Simulation summary

| Formula | Symmetry | Case | Theory | Remark | Theoretical band gap [eV] | measured |
|---|---|---|---|---|---|---|
| Y3AuAl3Ge2 | P-62m | (10-10) surface, 12.1 Å film | HSE06 | - | 0.00 | - |
| monoclinic Li<sub>2</sub>NiO<sub>3</sub> | No. 12 | - | HSE06 | - | 2.88 | - |
| AlCaNi | - | (010)-oriented film, about 8 Å thick (on the ordered crystal's own axes), with Pd for the outermost Ni | HSEsol | - | 0.00 | - |
| hexagonal B<sub>4</sub>HfZr | No. 191 | - | HISS+SOC | - | 0.00 | - |
| rhombohedral As<sub>2</sub>Mo<sub>3</sub>P | No. 155 | - | LDA | - | 0.00 | - |
| triclinic Cd<sub>2</sub>Cu<sub>4</sub>S<sub>3</sub>Si<sub>2</sub>Te<sub>5</sub> | No. 1 | - | HSE06 | - | 1.20 | - |
| rhombohedral Al<sub>2</sub>La<sub>2</sub>Se | No. 166 | (10-11) face, 14.9 Å film | HSE06 | - | 0.00 | - |
| tetragonal Pd<sub>2</sub>SrZr | No. 123 | (110) face, 7.2 Å film | PBEsol | - | 0.00 | - |
| tetragonal B<sub>2</sub>Ir<sub>2</sub>Sn | No. 139 | - | r²SCAN | - | 0.00 | - |
| rhombohedral C<sub>2</sub>Nb<sub>3</sub> | No. 167 | (0001) face, 10.0 Å film | HSE06 | - | 0.00 | - |
| monoclinic AuBiCaSe<sub>3</sub> | No. 11 | (001) face, 9.5 Å film | HSEsol | - | 1.15 | - |
| orthorhombic Mn<sub>3</sub>Si (trimanganese silicide) | No. 59 | - | PBEsol+DMFT | - | 0.00 | Mn3Si (Fm-3m): band gap = 0 eV (a metal, no gap) |
| orthorhombic CdGaNO | No. 29 | (100) face, 11.6 Å film | HSE06 | - | 1.77 | - |
| hexagonal CaSiZn | No. 194 | (11-20) face, 4.2 Å film | r²SCAN | - | 0.29 | - |
| rhombohedral Cl<sub>6</sub>Cu<sub>2</sub>Sn | No. 148 | atomically thin sheet, 1 layer | MGGAC | doubtful: the run may have ended in a false, metastable or unconverged electronic or spin state | 1.43 | - |
| CaTiIrGa | F-43m | - | vdW-DF | - | 0.74 | - |
| trigonal As<sub>2</sub>Li<sub>3</sub>Y | No. 164 | (10-10) face, 10.9 Å film | HSEsol | - | 0.69 | - |
| Pb<sub>2</sub>SSe | - | atomically thin sheet | GLLB-SC | - | 2.70 | - |
| Zr5RuCo4 | P4/mmm | (110) surface, 9.0 Å film | r2SCAN+rVV10 | - | 0.00 | - |
| cubic CoY<sub>2</sub>Zn | No. 225 | - | LDA | - | 0.00 | - |
| tetragonal CeNiSb<sub>2</sub> | No. 129 | - | mTASK | - | 0.00 | - |
| powellite (calcium molybdate) | - | (001) face, 8.5 Å film | HSE06@PBE | - | 5.24 | bulk CaMoO4 (tetragonal scheelite, I41/a): band gap = 3.79 eV (powder, UV-vis diffuse reflectance) |
| monoclinic Cu<sub>2</sub>Ni<sub>3</sub>Sn<sub>2</sub> | No. 8 | (010) face, 5.8 Å film | r²SCAN | - | 0.00 | - |
| aluminium chloride (AlCl₃) | R3̄ | sheet, 3-layer | HSE06+D3 | - | 7.02 | - |